Simulation summary

Task: estimate the GGA-PBEsol result for intermetallic Hf5AlPb2 [I4/mcm, no. 140].
Answer: mean atomic volume 21.0 A^3/atom

Task: estimate the GGA-PBEsol result for intermetallic Ag8Sn [I4/mmm, no. 139].
Answer: mean atomic volume 17.3 A^3/atom

Q: What does HSE give for NaSrPb3B3N6 [R-3m, no. 166]?
A: The mean atomic volume is 15.5 A^3/atom.

Q: What does GGA-PBEsol give for Sr7Ca3 [P-1]?
A: The mean atomic volume is 48.3 A^3/atom.

Task: estimate the MACE-MPA-0 (machine-learned potential) result for the yttrium palladium silicide Y2Pd5Si2 [P4/mmm, no. 123].
Answer: mean atomic volume 17.4 A^3/atom

Task: estimate the MACE-MPA-0 (machine-learned potential) result for the scandium zinc nitride Sc3ZnN [R-3c, no. 167].
Answer: mean atomic volume 16.9 A^3/atom

Q: What does PET-OMat-S (machine-learned potential) give for CsLuTe2 [P63/mmc]?
A: The mean atomic volume is 38.8 A^3/atom.

Q: What does GGA-PBEsol give for the gold copper lead telluride Au2CuPbTe4 [Fmm2, no. 42]?
A: The mean atomic volume is 30.4 A^3/atom.

Task: estimate the GGA-PBEsol result for BaNi2Ga2 [I4/mmm].
Answer: mean atomic volume 18.3 A^3/atom

Task: estimate the r²SCAN result for intermetallic Hf2Ni3Cu4 [C2/m, no. 12].
Answer: mean atomic volume 13.0 A^3/atom

Task: estimate the GGA-PBEsol result for the iron boride FeB [Pnma, no. 62].
Answer: mean atomic volume 7.7 A^3/atom
In the lab, it shows a volume of 8.23 Å³/atom (300 K, diffraction).

Task: estimate the PET-MAD-S 1.6 (machine-learned potential) result for the ruthenium aluminum silicide Ru3Al2Si [P2/m, no. 10].
Answer: mean atomic volume 12.9 A^3/atom

Task: estimate the r²SCAN+rVV10 result for MoP2 [Cmc21].
Answer: mean atomic volume 14.7 A^3/atom

Task: estimate the HSE result for intermetallic TiNb3Co4Cu2 [Amm2, no. 38].
Answer: mean atomic volume 13.6 A^3/atom

Q: What does HSE give for ErRu2Sn [I4/mmm]?
A: The mean atomic volume is 17.3 A^3/atom.

Q: What does PET-MAD-S 1.6 (machine-learned potential) give for intermetallic Ta3W [R-3m, no. 166]?
A: The mean atomic volume is 17.4 A^3/atom.

Task: estimate the r²SCAN result for the strontium magnesium zinc silicide SrMgZn2Si2 [C2/m, no. 12].
Answer: mean atomic volume 20.2 A^3/atom

Q: What does r²SCAN give for intermetallic Au6AgSn8 [R-3, no. 148]?
A: The mean atomic volume is 24.0 A^3/atom.

Q: What does r²SCAN give for Ca12SnSi3O4 [Im-3m, no. 229]?
A: The mean atomic volume is 21.3 A^3/atom.

Task: estimate the CHGNet 0.3.0 (machine-learned potential) result for the magnesium palladium arsenide MgPd2As [Cmcm, no. 63] (remark: doubtful: it relaxed to a cell whose proportions differ from the given one's by over 8%).
Answer: mean atomic volume 16.7 A^3/atom

Task: estimate the MACE-MPA-0 (machine-learned potential) result for intermetallic Ti6Co7 [R-3m, no. 166].
Answer: mean atomic volume 13.1 A^3/atom

Task: estimate the r²SCAN result for Ga3PAs2 [C2221].
Answer: mean atomic volume 21.9 A^3/atom

Q: What does PET-OMAD-S (machine-learned potential) give for Sc4SnGeSe2 [P2/m, no. 10]?
A: The mean atomic volume is 21.1 A^3/atom.

Task: estimate the PET-OMat-S (machine-learned potential) result for Sr2CaYMg8Pt4 [Cm, no. 8].
Answer: mean atomic volume 23.7 A^3/atom